Ba2Gd(CO3)2F3 (Pbcn): theory against experiment

Volume: calculated: r2SCAN 14.07 Å³/atom | experiment: 14.06 Å³/atom (diffraction)